Computed values

* chromium vanadate [#113], ε_biax = -2.4% in the (100) plane: PBE density of states within about 0.4 eV of the Fermi level 0.375 states/eV per atom, spin polarisation near the Fermi level 66.37 %, largest spin moment on one atom 2.279 μB, energy relative to the unstrained cell 9.696 meV/atom, mean in-plane stress, positive in tension -6.517 GPa; vs expt.: unstrained CrVO4 (Cmcm): ordered moment 2.1 μB (powder, for Cr, 4.2 K, low-resolution neutron diffraction)